Crystal & Symmetry & Case & Functional & Result & observed \\
\hline
Al$_{2}$PSb & I-42d & - & M06-2X & computed minimum direct band gap 3.693 eV & - \\
LiRbH$_{2}$Br$_{2}$Cl$_{2}$ & C2 & -2.4% uniaxial strain along [010] & r²SCAN & computed minimum direct band gap 5.178 eV & - \\
Cd$_{2}$Cu$_{2}$Ba$_{2}$Te$_{5}$ & C2/m & - & HSE & computed minimum direct band gap 1.565 eV; G$_{Hill}$ 15.15 GPa; E$_{VRH}$ 39.01 GPa; polycrystalline Poisson's ratio ν (Hill average) 0.287; isotropic aggregate V$_{P}$ 2.913 km s⁻¹; polycrystalline transverse sound velocity 1.593 km s⁻¹ & - \\
ZnV2O6 & C2 & -3% uniaxial strain along [100], other dimensions held & DFT-LDA & computed minimum direct band gap 2.609 eV & unstrained ZnV2O6 (C2/m): smallest direct gap = 2.6 eV (powder, diffuse reflectance) \\
ZnAuAgSiS$_{4}$ & I-4 & - & HSE & computed minimum direct band gap 1.997 eV & - \\
Hg3PI3 & Pm & - & HSE & computed minimum direct band gap 1.559 eV; direction-averaged hole mass m$_{h}$ (harmonic mean) 0.336 m₀ & - \\
C3H3N7O3 & P-1 & - & rVV10 & computed minimum direct band gap 2.800 eV & - \\
HfZrSnSe6 & R-3 & - & r²SCAN+D3(BJ) & computed minimum direct band gap 0.698 eV & - \\
Al$_{2}$GaP$_{3}$ & P3m1 & +0.8% uniaxial strain along [0001] & GW (G0W0 from PBE) & computed minimum direct band gap 2.924 eV & - \\
SiH$_{3}$F & P2$_{1}$/c & - & HSE06+D3 & computed minimum direct band gap 7.665 eV; direction-averaged hole mass m$_{h}$ (harmonic mean) 2.316 m₀ & - \\
Ca4HfPtO8 & P2/m & - & r²SCANh & computed minimum direct band gap 2.738 eV; 50th-percentile optical transition energy 9.474 eV & - \\
C$_{50}$H$_{60}$N$_{4}$S$_{2}$ & P-1 & at 2 GPa & r²SCAN+D3(BJ) & computed minimum direct band gap 0.737 eV & - \\
P$_{4}$SO$_{6}$ & P2$_{1}$/c & - & r²SCAN+rVV10 & computed minimum direct band gap 3.873 eV & - \\
Ga$_{3}$In$_{2}$P$_{4}$As & Cm & at 4 GPa & evGW@r²SCAN & computed minimum direct band gap 2.236 eV & - \\
AuAgRb$_{2}$Cs$_{2}$P$_{2}$ & C2 & +1.2% shear strain between [010] and [100] & r²SCAN & computed minimum direct band gap 1.251 eV & - \\
CdMgSeTe & R3m & +1% biaxial strain in the (10-10) plane & HLE17 & computed minimum direct band gap 1.724 eV & - \\